* diamond (carbon): BLYP volume 6.0 A^3/atom [experiment: volume = 5.67 Å³/atom (diffraction)]
* ThCr2Si2-type Ni2BaAs2: LDA volume 18.8 A^3/atom
* orthorhombic Sn7C (space group Amm2): PBEsol volume 29.2 A^3/atom
* tetragonal NiPtSi2 (space group P4mm): LDA volume 12.8 A^3/atom
* monoclinic tellurium (space group C2/m): PBE+D3(BJ) volume 31.1 A^3/atom [experiment: Te (P3121): volume = 33.99 Å³/atom (diffraction)]
* monoclinic zinc tungsten oxide, -0.5% isotropic strain within the (001) plane: MACE-MPA-0 (machine-learned potential) volume 11.5 A^3/atom [experiment: unstrained ZnWO4 (P2/c): volume = 11.03 Å³/atom (diffraction)]
* monoclinic FeSbS (space group P2_1/c): PET-OMAD-S (machine-learned potential) volume 16.0 A^3/atom [experiment: volume = 16.59 Å³/atom (diffraction)]
* HfTiO4 (space group Cm), +3% biaxial strain in the (010) plane: r2SCAN volume 13.7 A^3/atom
* Zr2CuSe4 (space group Fd-3m), +0.5% biaxial strain in the (110) plane: GFN1-xTB (tight binding) volume 23.4 A^3/atom
* orthorhombic AlIrTa2 (space group Pmmm): PET-OMat-S (machine-learned potential) volume 16.3 A^3/atom
* rhombohedral NbCu3Se3S (space group R3m): r2SCAN volume 22.2 A^3/atom
* tetragonal germanium(IV) oxide, pressure: 15 GPa: rigid-ion Morse (force field) volume 9.0 A^3/atom [experiment: GeO2 (P42/mnm) at ambient pressure: volume = 9.22 Å³/atom (diffraction)]
* monoclinic CuAuRb2O2 (space group C2/m): PBE volume 27.3 A^3/atom
* rhombohedral Ge9Si (space group R3m), uniaxial strain ε = +1% along [11-20]: MACE-MPA-0 (machine-learned potential) volume 23.1 A^3/atom
* Hf3Nb2O10 (space group I4/mmm), +1.2% biaxial strain in the (001) plane: PET-MAD-S 1.6 (machine-learned potential) volume 10.8 A^3/atom
* fcc copper: PBE volume 12.0 A^3/atom [experiment: volume = 11.81 Å³/atom (diffraction)]
* rhombohedral GaIn2Sc2N5 (space group R3m), -0.75% isotropic strain within the (0001) plane: LDA volume 11.0 A^3/atom
* cubic InAuCu2 (space group F-43m), pressure: 16 GPa: r²SCAN+D3(BJ) volume 14.0 A^3/atom
* rhombohedral WSnLi2O6 (space group R3): PET-OMat-S (machine-learned potential) volume 10.9 A^3/atom
* rhombohedral CuTi (space group R-3m): PBE volume 14.6 A^3/atom [experiment: CuTi (P4/mmm): volume = 14.08 Å³/atom (diffraction)]
* hexagonal copper monoxide (space group P6_3mc): SevenNet-l3i5 (machine-learned potential) (remark: doubtful: it relaxed to a cell whose proportions differ from the given one's by over 8%) volume 11.7 A^3/atom [experiment: CuO (C2/c): volume = 10.13 Å³/atom (diffraction)]
* trigonal SnSi2Ge3 (space group P3m1): GFN1-xTB (tight binding) volume 24.6 A^3/atom
* Al3B5N8 (space group Cm), -1% uniaxial strain along [100]: PET-OMat-S (machine-learned potential) volume 7.6 A^3/atom
* MoTiN2 (space group P4/mmm): PET-OMAD-S (machine-learned potential) volume 9.6 A^3/atom
* orthorhombic NiRu3 (space group Immm): PBEsol volume 12.8 A^3/atom
* Y3BiO4Se2 (space group Amm2), -0.5% biaxial strain in the (010) plane: r2SCAN volume 17.7 A^3/atom
* WTi3Si4 (space group Pmm2), -1% uniaxial strain along [001]: r2SCAN volume 14.7 A^3/atom
* In3GaP2As2 (space group Cm), -2% biaxial strain in the (001) plane: PBE volume 25.9 A^3/atom
* tetragonal SnCa2PBr3 (space group P4/mmm), uniaxial strain ε = -0.75% along [100]: PBEsol volume 28.4 A^3/atom
* hexagonal diplatinum silicide (space group P-62m): PBE volume 14.8 A^3/atom [experiment: Pt2Si (I4/mmm): volume = 15.49 Å³/atom (diffraction)]
* rhombohedral NiIr (space group R-3m): LDA volume 12.2 A^3/atom
* monoclinic SnGeSi2O8 (space group C2), +1% isotropic strain within the (010) plane: PBE volume 16.5 A^3/atom